{"formula": "tetragonal RuMoS4Cl", "sg": "P4/nmm", "xc": "DFT-HSE06", "density of states within about 0.4 eV of the Fermi level [states/eV per atom]": 0.452}
{"formula": "C26H18Se2", "sg": "P-1", "case": "at 0.5 GPa", "xc": "rVV10", "remark": "doubtful: the cell isn't fully relaxed", "volume [Å³ per atom]": 10.1, "experimental value": "C26H18Se2 (P-1) at ambient pressure: volume 11.06 Å³/atom (292 K, diffraction)"}
{"formula": "triclinic CuAgCdGeSe2Te2", "sg": "P1", "case": "uniaxial strain ∥ [010]: +2%", "xc": "DFT-HSE06", "theoretical smallest direct gap [eV]": 0.630}
{"formula": "orthorhombic Sr2Ga2Se5", "sg": "Ima2", "case": "at the lattice parameters of Sr2In2Se5", "xc": "DFT-HSE06", "theoretical smallest direct gap [eV]": 0.598}
{"formula": "orthorhombic NiSb2O6", "sg": "Cmmm", "xc": "SevenNet-0 (machine-learned potential)", "shear modulus (Hill average) [GPa]": 72.51, "Young's modulus (Hill average) [GPa]": 188.0, "Poisson's ratio (Hill average)": 0.296, "longitudinal speed of sound in a polycrystal [km/s]": 6.328, "transverse speed of sound in a polycrystal [km/s]": 3.404, "elastic Debye temperature [K]": 497.9}
{"formula": "tetragonal MnAl2", "sg": "P4/mmm", "case": "at the lattice parameters of MnGa2", "xc": "DFT-r2SCAN", "transverse speed of sound in a polycrystal [km/s]": 4.389, "elastic Debye temperature [K]": 568.0}
{"formula": "orthorhombic PdGe2", "sg": "Cmce", "case": "uniaxial strain ∥ [001]: +4.5%", "xc": "WC", "density of states within about 0.4 eV of the Fermi level [states/eV per atom]": 0.370}
{"formula": "β-SnSe", "case": "uniaxial strain ∥ [001]: -1%", "xc": "mBJ", "theoretical smallest direct gap [eV]": 0.672, "experimental value": "unstrained SnSe (orthorhombic layered, Pnma): smallest direct gap 1.06 eV (single crystal, 300 K, spectroscopic ellipsometry)"}
{"formula": "orthorhombic Ti2N2S", "sg": "Cmc21", "case": "uniaxial strain ∥ [001]: -2%", "xc": "DFT-PBEsol", "volume [Å³ per atom]": 17.5}
{"formula": "monoclinic CaMgAl2O5", "sg": "Cm", "xc": "DFT-HSE06", "onset of strong absorption (10 per μm) [eV]": 6.775, "reflectance at 589 nm [%]": 7.737, "refractive index at 589 nm": 1.771, "extinction coefficient at 589 nm": 0.000, "refractive index at 193 nm": 2.043, "extinction coefficient at 193 nm": 0.122}
{"formula": "tetragonal Fe7Al", "sg": "I4/mmm", "case": "biaxially strained by +3.6% in the (001) plane, cell otherwise fixed", "xc": "DFT-PBEsol", "energy relative to the unstrained cell [meV/atom]": 24.00, "mean in-plane stress, positive in tension [GPa]": 9.774}
{"formula": "15R-ZnS", "case": "+3% isotropic strain within the (0001) plane", "xc": "DFT-PBEsol", "volume [Å³ per atom]": 20.0, "experimental value": "unstrained ZnS (15-layer polytype, R3m): volume 19.85 Å³/atom (diffraction)"}
{"formula": "Mg2GdAg", "sg": "I4/mmm", "case": "at 3 GPa", "xc": "DFT-r2SCAN", "net magnetic moment [μB per atom]": 0.00}
{"formula": "CrMn3Te8", "sg": "R-3m", "xc": "DFT-HSE06", "net magnetic moment [μB per atom]": 0.99}
{"formula": "rhombohedral In4BNP4", "sg": "R3m", "case": "-3.6% [0001] uniaxial strain, lateral dimensions fixed", "xc": "PET-OMat-S+D3(BJ) (machine-learned potential)", "energy relative to the unstrained cell [meV/atom]": 15.78, "uniaxial stress, positive in tension [GPa]": -6.991}
{"formula": "β-CsSnBr3", "xc": "DFT-r2SCAN", "density [g/cm³]": 4.154, "mean distance to the nearest neighbour [Å]": 3.105, "lattice constant a [Å]": 8.157, "lattice constant c [Å]": 5.904, "mean distance from the Sn site to its 6 nearest neighbours [Å]": 2.938, "experimental value": "a = 8.179, c = 5.819 Å (270 K, synchrotron X-ray powder diffraction)"}
{"formula": "tetragonal Lu2Pt2In", "sg": "P4/mbm", "xc": "optB88-vdW", "volume [Å³ per atom]": 21.2}
{"formula": "monoclinic Ca5P8", "sg": "C2/m", "case": "+2% isotropic strain within the (001) plane", "xc": "DFT-PBEsol", "theoretical smallest direct gap [eV]": 1.076}
{"formula": "AuVSe2", "sg": "R-3m", "case": "at 15 GPa", "xc": "PBEsol+DMFT", "largest lasting moment of a d shell in the paramagnet [μB]": 0.274, "largest instantaneous moment of a d shell [μB]": 1.884, "mass enhancement of the quasiparticles": 1.301}
{"formula": "trigonal HgAsP", "sg": "P3m1", "xc": "PET-OMat-S (machine-learned potential)", "remark": "doubtful: it relaxed to a cell whose proportions differ from the given one's by over 8%", "formation energy [eV per atom]": 0.04}
{"formula": "NbCo2Cu3Al2", "sg": "P3m1", "xc": "SevenNet-0 (machine-learned potential)", "shear modulus (Hill average) [GPa]": 33.36, "Young's modulus (Hill average) [GPa]": 93.59, "elastic constant C11 [GPa]": 207.7, "elastic constant C12 [GPa]": 152.9, "elastic constant C13 [GPa]": 113.5, "elastic constant C33 [GPa]": 268.1}
{"formula": "tetragonal CoNi2Ga", "sg": "P4/mmm", "case": "-2% isotropic strain within the (001) plane", "xc": "DFT-HSE06", "net magnetic moment [μB per atom]": 0.68}
{"formula": "orthorhombic ZrNiBi", "sg": "Cmcm", "xc": "r2SCAN+D3(BJ)", "lattice constant a [Å]": 3.264, "lattice constant b [Å]": 19.76, "lattice constant c [Å]": 4.025, "density [g/cm³]": 9.185, "mean distance to the nearest neighbour [Å]": 2.610}
{"formula": "orthorhombic Hf3ZrC3N", "sg": "Amm2", "xc": "PET-MAD-S 1.6 (machine-learned potential)", "remark": "without LO-TO splitting", "highest zone-center phonon frequency [cm⁻¹]": 671}